With r2SCAN+rVV10, we obtain for Ga5P4Sb (R3m) (remark: doubtful: the gap is so narrow that the bands may be inverted) a mean electron effective mass of 0.20 electron masses. With GAM, we obtain for orthorhombic In$_{5}$Sb$_{3}$Te$_{3}$ (Pmm2, #25) a bulk modulus of 21 GPa. With rVV10, we obtain for α-oxygen (at 1.5 gigapascals) a largest spin moment on one atom of 0.644 μB. Calculations on orthorhombic Al$_{2}$NP (Pmn2$_{1}$, #31) ((001) biaxial strain, ε$_{∥}$ = +2%, ε$_{⊥}$ = 0) with DFT-HSE06 yield a computed smallest direct gap of 1.006 eV. Calculations on orthorhombic InGa$_{2}$BAs$_{4}$ (Pmm2, #25) with MACE-MPA-0 (machine-learned potential) yield a bulk modulus of 67 GPa. With DFT-HSE06, we obtain for Ba2Ga2O5 (Imma) a computed smallest direct gap of 2.862 eV. Calculations on monoclinic Li$_{2}$CrOCl$_{5}$ (Cm, #8) with DFT-PBEsol yield a bulk modulus of 18 GPa. Calculations on tetragonal NaZn$_{2}$AlTe$_{4}$ (I$\bar{4}$2m, #121) with optPBE-vdW yield a lowest optical phonon at the zone centre (negative if imaginary) of 38.42 cm⁻¹. Calculations on orthorhombic Mn$_{5}$Ru (Cmmm, #65) with PBEsol+DMFT yield a computed band gap of 0.00 eV. With optB88-vdW, we obtain for tetragonal antiperovskite Li$_{2}$HOCl a mean electron effective mass of 0.49 electron masses. With GW (G0W0 from r2SCAN), we obtain for cubic hydrogen (Pa$\bar{3}$, #205) (at 4 gigapascals) a computed band gap of 13.15 eV. Experimentally, H2 (solid, P63/mmc) has an optical gap of 10.9 eV (electronic excitation threshold at zero pressure). With DFT-HSE06, we obtain for CsSrInI6 (P312) a computed band gap of 2.83 eV. With DSH, we obtain for orthorhombic LiAgTe (Cmme, #67) a computed band gap of 3.10 eV. With SG4, we obtain for orthorhombic Cu$_{2}$CdTiS$_{2}$Te$_{2}$ (Fmm2, #42) (at 2 gigapascals) a volume of 22.6 Å³ per atom. Calculations on hexagonal Sc$_{2}$PBi (P6$_{3}$/mmc, #194) with HISS yield an elastic constant C33 of 151.8 GPa, an elastic constant C44 of 71.09 GPa and a Poisson's ratio (Hill average) of 0.242. With SCAN, we obtain for cubic MnGa (P2$_{1}$3, #198) a computed band gap of 0.00 eV. Calculations on orthorhombic Cd$_{3}$PbTe$_{4}$ (Pmm2, #25) with PET-MAD-S 1.6 (machine-learned potential) yield a lowest optical phonon at the zone centre (negative if imaginary) of 17.42 cm⁻¹. With DFT-PBEsol, we obtain for RuCo5 (Cmmm) a lowest optical phonon at the zone centre (negative if imaginary) of 166.4 cm⁻¹. With AM05, we obtain for tetragonal HfRuCuSi$_{2}$ (I$\bar{4}$m2, #119) a volume of 14.3 Å³ per atom. With PET-OMAD-S (machine-learned potential), we obtain for orthorhombic IrCu$_{2}$Al$_{4}$ (Cmmm, #65) a volume of 14.3 Å³ per atom. With DFT-PBEsol, we obtain for PtNi5 (Cmmm) (on the lattice of CoNi5) a net magnetic moment of 0.55 μB per atom. Calculations on YCuPdIn (F-43m) with DFT-r2SCAN yield a density of 8.277 g/cm³, a mean distance to the nearest neighbour of 2.898 Å, a lattice constant a of 6.693 Å and a mean distance from the Cu site to its 8 nearest neighbours of 2.898 Å. With HSE12, we obtain for orthorhombic Ti$_{2}$Cr (Cmcm, #63) (at 8 gigapascals) a volume of 14.3 Å³ per atom. With DFT (LDA), we obtain for hexagonal Ti$_{2}$MoC$_{2}$Si (P$\bar{6}$m2, #187) a formation energy of -0.72 eV per atom. Calculations on rhombohedral Ba$_{2}$MgRh (R3m, #160) with optB88-vdW yield a formation energy of -0.27 eV per atom. With DFT-HSE06, we obtain for alpha-scandium a volume of 25.2 Å³ per atom. Experimentally, it has a volume of 25.00 Å³/atom (diffraction). With PET-OMat-S (machine-learned potential), we obtain for orthorhombic Ag$_{2}$CuAl$_{3}$ (Cmmm, #65) (at the lattice parameters of Ru$_{2}$CuAl$_{3}$) (remark: without LO-TO splitting) a highest zone-center phonon frequency of 355 cm⁻¹. With DFT-r2SCAN, we obtain for Zn8SeTe7 (P3m1) (-3% biaxial strain in the (10-10) plane, other dimensions held) a computed smallest direct gap of 1.186 eV. Calculations on tetragonal Cs$_{2}$LiOCl (P4/mmm, #123) with MS0 yield a volume of 27.7 Å³ per atom. Calculations on trigonal Sc$_{6}$O (P$\bar{3}$1m, #162) with DFT-r2SCAN yield a formation energy of -0.91 eV per atom. With TASK, we obtain for monoclinic CaPb$_{2}$Br$_{6}$ (C2/m, #12) (remark: doubtful) a mean electron effective mass of 0.69 electron masses. Calculations on tetragonal Rb$_{2}$ZrBr$_{5}$I (I4mm, #107) with DD-RSH-CAM yield a computed smallest direct gap of 4.887 eV.